crystal & system & method & electron affinity χ [eV] & expt. \\
\hline
GaS & sheet & vdW-DF-cx & 3.68 & - \\
ε-InSe & nanosheet, 2 layers & PBE+D3 & 4.71 & InSe (layered, R3m): electron affinity = 4.45 eV (few layers) \\